Computed values

Compound, Space group, Case, Functional, Remark, Result, observed
Cu3N, Pm-3m, +1.5% biaxial strain in the (001) plane, DFT (PBEsol), -, lowest optical phonon at the zone centre (negative if imaginary) 89.36 cm⁻¹, -
LiRh2Al, Fm-3m, on the lattice of MnRh2Al, DFT (LDA), without LO-TO splitting, top optical phonon 437 cm⁻¹, -
SnSi4C2Ge3, Imm2, -, DFT (r2SCAN), -, lattice constant a 3.537 Å; lattice constant b 18.50 Å; lattice constant c 5.290 Å; density 4.539 g/cm³; mean distance to the nearest neighbour 2.093 Å, -
Zn₃Ag₃Al₂, "P-62m, No. 189", -, DFT (r2SCAN), -, density of states within about 0.2 eV of the Fermi level 0.314 states/eV per atom, -
AlB₄P₃As₂, "R3m, No. 160", -, DFT (r2SCAN), -, lowest optical phonon at the zone centre (negative if imaginary) 92.16 cm⁻¹, -
sphalerite-type CdSe, -, -, SOGGA, -, volume 27.9 Å³ per atom, CdSe (P63mc): volume = 28.05 Å³/atom (diffraction)
RuB2-type OsB₂, -, under 6 GPa, DFT (r2SCAN), -, volume 9.0 Å³ per atom, OsB2 (Pmmn) at ambient pressure: volume = 9.14 Å³/atom (diffraction)
HgZnSSe, "R3m, No. 160", (0001) plane strained biaxially by -1.5%, optPBE-vdW, -, "energy relative to the unstrained cell 3.190 meV/atom; mean in-plane stress, positive in tension -1.280 GPa", -
BeZnTeS, "Pm, No. 6", -, DFT (r2SCAN), -, mean electron mass 0.30 electron masses, -
ordered Ge₀.₇₅Si₀.₂₅, "R3m, No. 160", (0001) plane strained biaxially by +1%, MACE-MPA-0 (machine-learned potential), -, "energy relative to the unstrained cell 2.301 meV/atom; mean in-plane stress, positive in tension 1.608 GPa", -
MgYPt₂, "Fm-3m, No. 225", -, DFT (r2SCAN), -, volume 18.7 Å³ per atom, -
BaGeS2, Pm, -, WC, -, volume 25.5 Å³ per atom, -
LuMoN₃, "Ama2, No. 40", -, BLYP, doubtful: it includes the strain energy of another functional's geometry, energy of formation -1.11 eV per atom, -
Na2BeGeSe3S, P1, +0.75% biaxial strain in the (001) plane, DFT (PBEsol), -, static permittivity 10.7, -
PbO2, I41/amd, +3% biaxial strain in the (100) plane, DFT (r2SCAN), -, lattice constant c 11.07 Å; density 7.988 g/cm³; mean distance to the nearest neighbour 2.158 Å; shortest distance from Pb to its first shell of neighbours 2.152 Å; longest distance from Pb to its first shell of neighbours 2.238 Å; strain normal to the (100) plane -2.409 %, "unstrained PbO2 (tetragonal, P42/mnm): density = 9.375 g/cm³ (293 K)"
HfCoCuAl, Pmm2, on the lattice of TiCoCuAl, PBEsol+DMFT, "doubtful: differences from other cells or methods may come from unequal k-meshes, smearings or other settings", mass enhancement of the quasiparticles 1.195, -